DFT results

AlB5N6 (P-62m) (+4.5% biaxial strain in the (0001) plane) was studied in PBE+D3(BJ), where its computed E_g^dir equals 3.001 eV.
Within HSE06@PBE, GeO₈SiSn₂ (Cmm2, orthorhombic) (+2% biaxial strain in the (001) plane) is found to have a computed E_g^dir of 2.792 eV.
Within mBJ, c-O₂Zr is found to have a computed E_g^dir of 4.875 eV. As measured, O2Zr (monoclinic, P21/c) has a smallest direct gap of 5.3 eV (electron energy loss spectroscopy).
Within PBE, GeO₆Ti₂Zn (R3, rhombohedral) (-3% biaxial strain in the (0001) plane, other dimensions held) is found to have a computed E_g^dir of 1.705 eV.
Within PBE, AuScSe₂ (P3m1, trigonal) (remark: doubtful: it relaxed to a cell whose proportions differ from the given one's by over 8%) is found to have a computed E_g^dir of 0.166 eV.
Within PBEsol, ordered Hf₀.₅Ti₀.₅Se₂ (I4₁/amd, tetragonal) is found to have a computed E_g^dir of 0.847 eV.
N₆Sc₅Y (P2/m, monoclinic) was studied in HSE06, where its computed E_g^dir equals 0.888 eV.
ordered InP₀.₅As₀.₅ (R3m, rhombohedral) was studied in HSE03, where its computed E_g^dir equals 0.665 eV.
FNSr₂ (R-3m, rhombohedral) was studied in rSCAN, where its computed E_g^dir equals 1.900 eV.
Within HSE06, Bi2TeSe (P3m1) (+2.25% biaxial strain in the (0001) plane) (remark: doubtful: the gap is so narrow that the bands may be crossed or inverted) is found to have a computed E_g^dir of 0.144 eV.
rock-salt AgCl (Fm-3m, cubic) (+3% biaxial strain in the (110) plane) was studied in TASK, where its computed E_g^dir equals 4.402 eV. In the lab, unstrained AgCl (Fm-3m) shows a smallest direct gap of 5.1 eV (roughly, at an unstated temperature, from the absorption edge).
Within PBE+D3(BJ), PtS₄Sn (P2/m, monoclinic) (-0.75% biaxial strain in the (001) plane) is found to have a computed E_g^dir of 1.071 eV.
Within HSE06, Cu₂Na₂SeTe (P4mm, tetragonal) is found to have a computed E_g^dir of 1.399 eV.
Within GLLB-SC, O₃SrTi (P4mm, tetragonal) is found to have a computed E_g^dir of 4.324 eV. As measured, O3SrTi (Pm-3m) has a smallest direct gap of 3.85 eV (spectroscopic ellipsometry at room temperature).
Within GLLB-SC, demicheleite-(Cl) (BiClS) is found to have a computed E_g^dir of 3.170 eV. Experiment gives BiClS (Pnma) a band gap of 1.9 eV (powder).
Within rSCAN, SZn (P3m1, trigonal) (+1.2% biaxial strain in the (0001) plane) is found to have a computed E_g^dir of 2.418 eV. When unstrained SZn (β, F-43m) is measured, the band gap is 3.6 eV (0 K).